Computed values

compound & space group & system & theory & remark & highest-frequency Γ mode without LO–TO splitting [cm⁻¹] & expt. \\
\hline
BeCd4Se5 & R3m & - & PBEsol & without LO-TO splitting & 521 & - \\
orthorhombic Au$_2$Ni$_3$AgIn$_2$ & C222 & - & r2SCAN & without LO-TO splitting & 201 & - \\
trigonal Sn$_2$S$_3$Te & P$\bar{3}$m1 & (0001)-plane biaxial strain: -0.5% & r2SCAN+D3(BJ) & without LO-TO splitting & 317 & - \\
Hg4Se3S & Amm2 & at 4 GPa & SG4 & without LO-TO splitting & 281 & - \\
cubic Li$_9$NSe$_3$ & Pm$\bar{3}$m & - & PBEsol & without LO-TO splitting & 546 & - \\
tetragonal Ta$_2$Pb & I4/mmm & (110) biaxial strain, ε$_∥$ = -3.6%, ε$_⊥$ = 0 & PBEsol & without LO-TO splitting & 187 & - \\
rhombohedral FrBe$_2$BO$_3$F$_2$ & R32 & - & PET-MAD-S 1.6+D3(BJ) (machine-learned potential) & without LO-TO splitting & 1243 & - \\
CdTe & - & (110)-plane biaxial strain: +1% & r2SCAN & without LO-TO splitting & 134 & unstrained CdTe (F-43m): highest zone-centre phonon = 141 cm⁻¹ (Raman scattering) \\
orthorhombic Ag$_3$PS$_4$ & Pmn2$_1$ & (001)-plane biaxial strain: +1.5% & r2SCAN & without LO-TO splitting & 528 & - \\
hexagonal CaZnOS & P6$_3$mc & uniaxially strained by +1.5% along [11$\bar{2}$0], zero transverse strain & r2SCAN+D3(BJ) & without LO-TO splitting & 621 & - \\
rhombohedral Cd$_4$HgSe$_2$Te$_3$ & R3m & - & r2SCAN & without LO-TO splitting & 184 & - \\
B2 MnPd & Pm-3m & - & HSE06 & not the ground state; without LO-TO splitting & 196 & - \\
rhombohedral BaS$_2$O$_6$ & R3 & cell parameters taken from CaS$_2$O$_6$ & rVV10 & without LO-TO splitting & 1158 & - \\
cubic Pd$_3$Zn & Pm$\bar{3}$m & - & r2SCAN & without LO-TO splitting & 221 & - \\
monoclinic LuWO$_4$ & P2/c & - & PBEsol & without LO-TO splitting & 822 & - \\
Mg6ZnS2Se5 & R3m & - & PET-OMAD-S (machine-learned potential) & without LO-TO splitting & 371 & - \\
cubic RhCu & Pm$\bar{3}$m & - & HSE06 & without LO-TO splitting & 240 & - \\
monoclinic BiIn$_2$SbTe$_6$ & Pm & - & rVV10 & without LO-TO splitting & 143 & - \\
W4Si3Ge5 & Imm2 & at 5 GPa & PET-OMAD-S (machine-learned potential) & without LO-TO splitting & 366 & - \\
tetragonal IrO$_2$ & P4$_2$/mnm & +1% uniaxial deformation along [100] & r2SCAN & without LO-TO splitting & 752 & unstrained IrO2 (rutile, P42/mnm): highest zone-centre phonon = 752 cm⁻¹ (Raman scattering) \\
epsilon1-Cu3Ge & Pmmn & -1% uniaxial strain along [001] & MACE-MPA-0 (machine-learned potential) & without LO-TO splitting & 209 & - \\
tetragonal NbMoPd & P4/nmm & - & PBEsol & without LO-TO splitting & 264 & - \\
rhombohedral CuSnS$_3$ & R$\bar{3}$ & -0.75% uniaxial deformation along [0001] & r2SCAN+D3(BJ) & without LO-TO splitting & 352 & - \\
triclinic ZnInAlSeTe$_3$ & P1 & - & r2SCAN & without LO-TO splitting & 332 & - \\
rhombohedral GaAlN$_2$ & R3m & (10$\bar{1}$0)-plane biaxial strain: +2% & PBEsol & without LO-TO splitting & 746 & - \\
rhombohedral Ge$_3$Si$_7$ & R3m & (0001) biaxial strain, ε$_∥$ = +1.5%, ε$_⊥$ = 0 & r2SCAN & without LO-TO splitting & 491 & Ge3Si7 (alloy, Fd-3m): highest zone-centre phonon = 499 cm⁻¹ (film, Raman) \\
antifluorite Mg$_2$Si & - & (001)-plane biaxial strain: -1% & r2SCAN & without LO-TO splitting & 295 & unstrained Mg2Si (Fm-3m): highest zone-centre phonon = 266.9 cm⁻¹ (300 K, infrared-active TO mode) \\
tetragonal MgAgP & P4/nmm & - & PET-MAD-S 1.6 (machine-learned potential) & without LO-TO splitting & 333 & - \\
triclinic Ti$_5$Cr & P$\bar{1}$ & - & PBEsol & without LO-TO splitting & 264 & - \\
tetragonal Mo$_2$Ag$_2$Cu & I4mm & +2.4% uniaxial deformation along [001] & EAM (force field) & doubtful: it relaxed to a cell whose proportions differ from the given one's by over 8%; without LO-TO splitting & 200 & - \\
orthorhombic Ga$_2$STe$_2$ & Imm2 & under an applied pressure of 6 GPa & PBEsol & without LO-TO splitting & 382 & - \\
2H-CuAlO$_2$ & - & - & r2SCAN+D3(BJ)-ATM & without LO-TO splitting & 869 & CuAlO2 (delafossite, R-3m): highest zone-centre phonon = 767 cm⁻¹ (powder, Raman spectroscopy) \\